Calculated properties

TiTaRu2 (P4/mmm) was studied in WC, where its density of states within about 0.2 eV of the Fermi level equals 0.775 states/eV per atom and its mean Fermi velocity equals 3.459 10⁵ m/s. AgCuPt (F-43m) was studied in revPBE, where its density of states within about 0.2 eV of the Fermi level equals 0.350 states/eV per atom. Within PBEsol+SOC, Cu₂MoRu (P4/mmm) is found to have a density of states within about 0.2 eV of the Fermi level of 0.717 states/eV per atom and a mean Fermi velocity of 3.528 10⁵ m/s. Within DFT-PBEsol, CaZn₂Sb₂ (P3̄m1) (at 3 GPa) is found to have a density of states within about 0.2 eV of the Fermi level of 0.051 states/eV per atom, an elastic constant C11 of 106.6 GPa, an elastic constant C12 of 50.16 GPa, an elastic constant C13 of 40.33 GPa, an elastic constant C33 of 92.24 GPa and an elastic constant C44 of -5.82 GPa. LaAuGe (P6₃mc) was studied in DFT-PBEsol (remark: doubtful), where its density of states within about 0.2 eV of the Fermi level equals 0.181 states/eV per atom. trigonal Ti₂C (R3̄m) was studied in DFT-PBE, where its density of states within about 0.2 eV of the Fermi level equals 0.640 states/eV per atom, its mean Fermi velocity equals 2.869 10⁵ m/s, its Drude plasma energy (mean over directions) equals 3.668 eV, its Drude plasma energy (in the basal plane) equals 3.980 eV, its Drude plasma energy (along c) equals 2.947 eV and its resistivity times mean free path, ρλ (mean over directions) equals 12.42 10⁻¹⁶ Ω m². In the lab, NiSi2 (Fm-3m) at ambient pressure shows a plasma energy of 4.6 eV. Within DFT-PBEsol, fluorite-type NiSi₂ (at 4 GPa) is found to have a density of states within about 0.2 eV of the Fermi level of 0.291 states/eV per atom, a mean Fermi velocity of 6.422 10⁵ m/s, a Drude plasma energy (mean over directions) of 5.420 eV and a resistivity times mean free path, ρλ (mean over directions) of 13.20 10⁻¹⁶ Ω m². antifluorite Mg₂Sn was studied in DFT-PBE (remark: doubtful), where its density of states within about 0.2 eV of the Fermi level equals 0.088 states/eV per atom. Within rev-vdW-DF2, MoRuSi (F4̄3m) is found to have a density of states within about 0.2 eV of the Fermi level of 0.178 states/eV per atom and a mean Fermi velocity of 3.528 10⁵ m/s. Within DFT-PBE, CsCl-type MgSc is found to have a density of states within about 0.2 eV of the Fermi level of 1.239 states/eV per atom and a mean Fermi velocity of 3.198 10⁵ m/s. MoAlN2 (P3m1) was studied in DFT (LDA), where its density of states within about 0.2 eV of the Fermi level equals 0.749 states/eV per atom and its mean Fermi velocity equals 2.328 10⁵ m/s. Within DFT (LDA), fcc Au is found to have a density of states within about 0.2 eV of the Fermi level of 0.281 states/eV per atom and a mean Fermi velocity of 13.42 10⁵ m/s.